Computed values

## CaAg2In (Fm-3m, #225), at 4.5 GPa
DFT (PBEsol) results
remark: without LO-TO splitting
highest zone-center phonon: 223 cm⁻¹

## Nb2Pt (I4/mcm, #140)
HSE12 results
remark: without LO-TO splitting
highest zone-center phonon: 278 cm⁻¹

## Mg6NPSb2 (Fm-3m)
SevenNet-l3i5 (machine-learned potential) results
remark: without LO-TO splitting
highest zone-center phonon: 541 cm⁻¹

## BaFCl (P4/nmm, #129)
hybrid DFT (HSE06) results
remark: without LO-TO splitting
highest zone-center phonon: 278 cm⁻¹

## CsAuS (Cmcm, #63)
PET-OMAD-S (machine-learned potential) results
remark: without LO-TO splitting
highest zone-center phonon: 329 cm⁻¹

## spinel MgAl2Se4
DFT (PBEsol) results
remark: without LO-TO splitting
highest zone-center phonon: 368 cm⁻¹

## ordered Ti0.5Zr0.5TaGe (I4mm, #107)
DFT (r2SCAN) results
remark: without LO-TO splitting
highest zone-center phonon: 259 cm⁻¹

## Hf2Nb2Ga (I4/mmm, #139)
DFT (PBEsol) results
remark: without LO-TO splitting
highest zone-center phonon: 225 cm⁻¹

## Ge3Si2 (R-3m)
DFT (r2SCAN) results
remark: without LO-TO splitting
highest zone-center phonon: 473 cm⁻¹

## Ra2LaRuO6 (Fm-3m)
DFT (r2SCAN) results
remark: not the ground state; without LO-TO splitting
highest zone-center phonon: 737 cm⁻¹

## Ti4CoCu3 (P4mm, #99)
DFT (PBEsol) results
remark: without LO-TO splitting
highest zone-center phonon: 302 cm⁻¹

## MgScRuCu (F-43m)
hybrid DFT (HSE06) results
remark: without LO-TO splitting
highest zone-center phonon: 296 cm⁻¹

## Fr2AgGaF6 (Fm-3m, #225)
HSE03 results
remark: without LO-TO splitting
highest zone-center phonon: 497 cm⁻¹

## ZnPt2In (Pmm2, #25), +1% biaxial strain in the (010) plane, other dimensions held
DFT (PBEsol) results
remark: without LO-TO splitting
highest zone-center phonon: 189 cm⁻¹

## Sc2HfSnC (P4/mmm, #123)
DFT (PBEsol) results
remark: without LO-TO splitting
highest zone-center phonon: 561 cm⁻¹

## NaAlAsH (P6_3mc, #186), on the lattice of NaAlPH
DFT (r2SCAN) results
remark: without LO-TO splitting
highest zone-center phonon: 1704 cm⁻¹

## ordered Hg0.375Zn0.625S0.875Se0.125 (P3m1, #156)
DFT (r2SCAN) results
remark: without LO-TO splitting
highest zone-center phonon: 336 cm⁻¹

## gamma-Si3N4 (Fd-3m), +2% biaxial strain in the (111) plane
hybrid DFT (HSE06) results
remark: without LO-TO splitting
highest zone-center phonon: 954 cm⁻¹
measured: unstrained Si3N4 (beta, P63/m): highest zone-centre phonon = 1045 cm⁻¹ (ceramic, 300 K, micro-Raman)

## L21 Fe2MnGa
DFT (PBEsol) results
remark: not the ground state; without LO-TO splitting
highest zone-center phonon: 288 cm⁻¹

## Cu2CrS4 (I-42m, #121), at 4 GPa
rVV10 results
remark: without LO-TO splitting
highest zone-center phonon: 461 cm⁻¹

## ordered Mg0.5Hg0.5Se (P-4m2, #115)
PET-OMat-S (machine-learned potential) results
remark: without LO-TO splitting
highest zone-center phonon: 265 cm⁻¹

## RbNa2Sc3S6 (Cm, #8)
PET-OMAD-S (machine-learned potential) results
remark: without LO-TO splitting
highest zone-center phonon: 341 cm⁻¹

## Li2SOH2 (Pmn2_1, #31)
MACE-MPA-0+D3(BJ) (machine-learned potential) results
remark: without LO-TO splitting
highest zone-center phonon: 3632 cm⁻¹

## hexagonal-diamond Ge (P6_3/mmc, #194)
AM05 results
remark: without LO-TO splitting
highest zone-center phonon: 288 cm⁻¹
measured: highest zone-centre phonon = 299 cm⁻¹ (4-layer polytype, powder, Raman)

## ordered HfS1.5Te0.5 (Pm, #6)
r²SCAN+D3(BJ) results
remark: without LO-TO splitting
highest zone-center phonon: 321 cm⁻¹

## Mg2Si (Fm-3m), -1% uniaxial strain along [111]
DFT (PBEsol) results
remark: without LO-TO splitting
highest zone-center phonon: 293 cm⁻¹
measured: unstrained Mg2Si (Fm-3m): highest zone-centre phonon = 266.9 cm⁻¹ (300 K, infrared-active TO mode)

## NbAl2Mn3 (P4/mmm, #123)
DFT (PBEsol) results
remark: without LO-TO splitting
highest zone-center phonon: 338 cm⁻¹

## ordered Mg0.5Zn0.5RhN (P4/mmm, #123)
hybrid DFT (HSE06) results
remark: without LO-TO splitting
highest zone-center phonon: 750 cm⁻¹

## Zn4NiAu (P4/mmm)
DFT (r2SCAN) results
remark: without LO-TO splitting
highest zone-center phonon: 213 cm⁻¹

## Sc3Ni2Zn (P4/mmm, #123), -2.4% biaxial strain in the (100) plane
hybrid DFT (HSE06) results
remark: without LO-TO splitting
highest zone-center phonon: 285 cm⁻¹

## CsInTe2 (C2)
PET-OMAD-S (machine-learned potential) results
remark: without LO-TO splitting
highest zone-center phonon: 194 cm⁻¹

## RbSrCO3F (P-6m2, #187), +1% biaxial strain in the (10-10) plane
DFT (r2SCAN) results
remark: without LO-TO splitting
highest zone-center phonon: 1447 cm⁻¹